Computed values

| formula | space group | system | method | cell volume per atom [A^3/atom] | experiment |
|---|---|---|---|---|---|
| CsCl-type cobalt monosilicide | - | - | r2SCAN | 10.5 | - |
| AgCo2Pd | P-6m2 | ε_[1-100] = +1.6%, uniaxial | MACE-MPA-0 (machine-learned potential) | 14.1 | - |
| NbVN2 | Cm | - | PBEsol | 9.6 | - |
| theta-aluminum oxide | - | - | PET-OMat-S+D3(BJ) (machine-learned potential) | 9.5 | volume = 9.37 Å³/atom (diffraction) |
| O5Se2Si2Y2 | I4/mmm | 4 GPa | optB88-vdW | 14.0 | - |
| HfPb2Se6Sn | P4/mmm | 2.5 GPa | PBEsol | 26.5 | - |
| ordered In0.5Ga0.5P | P3m1 | -4.5% isotropic strain within the (0001) plane | r2SCAN | 21.4 | - |
| Ge2Si4W3 | Fmm2 | ε_[010] = -1.2%, uniaxial | SevenNet-l3i5 (machine-learned potential) | 14.2 | - |
| Al2In2N5Y | Cm | ε_[010] = +1%, uniaxial | PBE | 14.1 | - |
| iron digermanide (FeGe2) | Fmmm | -1% isotropic strain within the (001) plane | PBEsol | 13.6 | - |
| N2TaV | P4/mmm | - | PBE | 10.0 | - |
| Ca3Cl2Ga2O5 | I4/mmm | - | PBE+D3(BJ) | 14.1 | - |